At the DFT-r2SCAN level, In on the Ag site in tetragonal CaAg2Zn2 in I4/mmm (1 in 10) shows a lattice constant a of 4.244 Å, a lattice constant c of 11.22 Å, a mean distance from the doped site to its 8 nearest neighbours of 2.863 Å and a change in volume per atom of 1.270 %. At the DFT-r2SCAN level, Cl on the S site (site 7 of 10) in triclinic Ta3S5 in P1 (1 in 20) shows a lattice constant a of 5.789 Å, a lattice constant b of 7.172 Å, a lattice constant c of 7.902 Å, a mean distance from the doped site to its 3 nearest neighbours of 2.529 Å and a change in volume per atom of 0.283 %. According to DFT-HSE06, tetragonal CsKSr2Bi2 in P4mm has a lattice constant a of 5.758 Å, a lattice constant c of 8.807 Å, a density of 4.351 g/cm³, a mean distance to the nearest neighbour of 3.504 Å and a mean distance from Cs to its nearest neighbour of 3.784 Å. According to DFT-PBEsol, Cu on the Ru site in rhombohedral TiTa3RuCo7 in R3m (1 in 4) has a lattice constant a of 4.708 Å, a lattice constant c of 23.26 Å, a mean distance from the doped site to its 6 nearest neighbours of 2.387 Å and a change in volume per atom of -0.521 %. At the DFT-r2SCAN level, rhombohedral SrCa2MgAu4 in R-3m shows a lattice constant a of 5.029 Å, a lattice constant c of 25.88 Å, a density of 8.612 g/cm³, a mean distance to the nearest neighbour of 2.928 Å and a shortest distance between two atoms of 2.773 Å. At the DFT-r2SCAN level, Ba on the W site in hexagonal WAl5 in P6322 (1 in 8) shows a lattice constant a of 4.930 Å, a lattice constant c of 8.997 Å, a mean distance from the doped site to its 12 nearest neighbours of 2.996 Å and a change in volume per atom of 4.434 %. At the DFT-r2SCAN level, Ti on the Zr site (next to 2 Nb and 6 Rh) in monoclinic Zr6NbRh5 in C2/m (1 in 12) shows a lattice constant a of 8.098 Å, a lattice constant b of 13.83 Å, a lattice constant c of 4.601 Å, a mean distance from the doped site to its 8 nearest neighbours of 2.810 Å and a change in volume per atom of -1.276 %. According to DFT-r2SCAN, monoclinic Sr2LuWO6 in C2/m has a lattice constant a of 9.938 Å, a lattice constant b of 5.763 Å and a lattice constant c of 5.810 Å. According to DFT-r2SCAN, NbV2C2 in R-3m has a lattice constant a of 3.022 Å and a lattice constant c of 21.10 Å. At the DFT-r2SCAN level, monoclinic Rb3As2 in C2/c shows a lattice constant a of 9.076 Å, a lattice constant b of 9.284 Å, a lattice constant c of 9.118 Å, a density of 3.644 g/cm³, a mean distance to the nearest neighbour of 3.085 Å and a β of the conventional cell of 105.5 °. According to DFT-r2SCAN, Pb on the Bi site in kusachiite (Bi2CuO4) (1 in 8) (remark: not the ground state) has a lattice constant a of 8.446 Å, a lattice constant c of 5.887 Å, a mean distance from the doped site to its 4 nearest neighbours of 2.399 Å and a change in volume per atom of -0.577 %. At the DFT-r2SCAN level, Ba4Zn2In in R-3m shows a lattice constant a of 5.854 Å, a lattice constant c of 28.56 Å, a density of 4.672 g/cm³, a mean distance to the nearest neighbour of 3.537 Å and a shortest distance between two atoms of 3.528 Å. At the DFT-r2SCAN level, YScAlN3 in P3m1 shows a lattice constant a of 3.186 Å and a lattice constant c of 15.59 Å. At the r2SCAN+D3(BJ) level, As on the Se site (site 3 of 3) in trigonal TaPtSSe3 in P3m1 (1 in 12) shows a lattice constant a of 3.553 Å, a lattice constant c of 11.74 Å, a mean distance from the doped site to its 3 nearest neighbours of 2.470 Å and a change in volume per atom of -1.025 %. At the DFT-r2SCAN level, In7NP6 in Imm2 shows a lattice constant a of 4.084 Å, a lattice constant b of 28.74 Å and a lattice constant c of 5.739 Å. At the DFT-r2SCAN level, Hg on the In site in tetragonal AgInGeS4 in I-4 (1 in 5) shows a lattice constant a of 5.940 Å, a lattice constant c of 9.869 Å, a mean distance from the doped site to its 4 nearest neighbours of 2.550 Å and a change in volume per atom of 0.177 %. According to DFT-r2SCAN, a two-dimensional (2D) nanosheet of MgV2O2F8 has a lattice constant a of 6.420 Å, a lattice constant b of 8.498 Å and a height between the outermost atoms of 6.041 Å. At the DFT-r2SCAN level, Sc on the Zn site in ZnSe (1 in 16) shows a lattice constant a of 5.702 Å, a mean distance from the doped site to its 4 nearest neighbours of 2.616 Å and a change in volume per atom of 1.961 %. At the DFT-r2SCAN level, Bi substituting for Si in Co2HfSi2 in I4/mmm (1 in 10) shows a lattice constant a of 3.741 Å, a lattice constant c of 9.768 Å, a mean distance from the doped site to its 5 nearest neighbours of 2.490 Å and a change in volume per atom of 4.590 %. According to DFT-r2SCAN, C on the Si site in orthorhombic SnGe5Si2 in Amm2 (1 in 8) has a lattice constant a of 3.994 Å, a lattice constant b of 8.048 Å, a lattice constant c of 11.34 Å, a mean distance from the doped site to its 4 nearest neighbours of 2.147 Å and a change in volume per atom of -3.141 %. According to DFT-r2SCAN, hexagonal Yb2Ni12P7 in P-6 has a lattice constant a of 8.985 Å and a lattice constant c of 3.629 Å. In the lab, it shows a = 9.051, c = 3.658 Å (diffraction). At the DFT-r2SCAN level, hexagonal Au5Ag in P-6m2 shows a lattice constant a of 2.893 Å and a lattice constant c of 14.54 Å. At the DFT-r2SCAN level, rhombohedral MgCd7Te8 in R3m shows a lattice constant a of 4.631 Å and a lattice constant c of 90.64 Å. At the DFT-r2SCAN level, Mo on the Ti site in tetragonal TiS2 in I41/amd (1 in 8) shows a lattice constant a of 6.918 Å, a lattice constant c of 9.758 Å, a mean distance from the doped site to its 6 nearest neighbours of 2.420 Å and a change in volume per atom of -1.098 %.